formula & symmetry & case & theory & remark & calculated band-gap energy [eV] & expt. \\
\hline
GeSi₂O₆ & C222 & - & DFT (PBE) & - & 4.58 & - \\
TaSn2S3Se3 & P3m1 & at 0.5 GPa & optB88-vdW & - & 0.00 & - \\
ZrWS₃Se & P3m1 & (0001) biaxial strain, ε = -1.2% & r²SCAN+D3(BJ) & - & 0.00 & - \\
thorium monocarbide & Fm3̄m & at the lattice parameters of ThN & LDA (VWN) & - & 0.00 & unstrained ThC (Fm-3m): band gap = 0 eV (a metal, no gap) \\
CaMg2Sb2 & P-3m1 & -1.2% biaxial strain in the (10-10) plane & DFT (PBE) & - & 0.67 & - \\
Cu₃K₃As₂ & R3̄m & - & GLLB-SC & - & 2.93 & - \\
Au2BiSbSe4 & Cc & on the lattice of Au2BiSbS4 & HSEsol & - & 1.45 & - \\
GeSiN₂O & Cm & - & DFT (PBE) & - & 3.31 & - \\
Zn₃MgS₄ & P3m1 & - & HSE06@PBE & - & 3.56 & Zn0.75Mg0.25S (alloy, P63mc): band gap = 3.95 eV (film, 300 K, optical transmission) \\
NbGaPb₂O₆ & P4/mmm & - & HSE06@PBE & - & 2.71 & - \\
IrPtGeSi & Pm & +1% biaxial strain in the (010) plane & DFT (PBE) & - & 0.00 & - \\
Cd₂SrSi₂ & P3̄m1 & at the lattice parameters of SrAl₂Si₂ & r2SCAN meta-GGA & - & 0.00 & - \\
NbTaLi₂O₆ & R3̄ & (0001) biaxial strain, ε = +1% & PBE0@PBE & - & 5.46 & - \\
purple plague (AuAl2) & Fm-3m & +1.5% uniaxial strain along [001] & DFT (PBE) & - & 0.00 & unstrained AuAl2 (Fm-3m): band gap = 0 eV (a metal, no gap) \\
InB₃P₄ & P4̄3m & - & DFT (PBEsol) & - & 0.00 & - \\
GaInSc₄N₆ & Pm & - & HSE06 hybrid DFT & - & 2.18 & - \\
AsNbSe₄ & - & two-dimensional (2D) nanosheet & RPBE+SOC & - & 0.00 & - \\
SnSiO₄ & P4̄2₁m & (001) biaxial strain, ε = +0.75% & DFT (PBE) & - & 1.68 & - \\
Al₂TiHf₃C₂ & P3m1 & (101̄0) biaxial strain, ε = -1.5% & vdW-DF-C09 & - & 0.00 & - \\
SnGe₂Se₃ & Cm & strained +4.5% in shear between [001] and [010] & HSEsol & - & 0.32 & - \\
Al₃InO₆ & Cm & - & r2SCAN meta-GGA & - & 4.00 & - \\
Sr2ZrPbO6 & P4/mmm & - & HSE06@PBE & - & 3.15 & - \\
FeSi-type RuGe & - & at 4 GPa & HSE06@PBE & doubtful: the step to a band edge, which was taken from another method's bands, may not hold here & 0.25 & RuGe (B20 cubic, P213) at ambient pressure: band gap = 0.15 eV (ceramic, electrical resistivity) \\
Bi₂Pb₂Te₅ & Cm & - & AM05 & doubtful: the gap is so narrow that the bands may be crossed or inverted & 0.11 & - \\
BiAl₂LaO₆ & R32 & at the lattice parameters of LaRu₂BiO₆ & DFT (PBEsol) & - & 2.11 & - \\
NiFe₂ & Fd3̄m & - & PW91 & - & 0.00 & - \\
SnTi₂BaO₆ & Fm3̄m & - & RPBE & - & 1.48 & - \\
tetragonal perovskite PTO & - & [001] axis strained uniaxially by +1.2% & GW (G0W0 from PBE) & - & 3.84 & - \\
SiGeO₄ & P2₁/c & (001) biaxial strain, ε = +0.75% & mBJ & - & 4.77 & - \\
ZrNbO₄ & P4̄m2 & (110) biaxial strain, ε = -1% & DFT (PBE) & - & 0.00 & - \\
Rb2PdCl4 & P4/mmm & - & PBE0 & - & 3.92 & - \\
W3MoSe5Te3 & Pm & +3.6% shear strain between [010] and [001] & DFT-LDA & - & 0.69 & - \\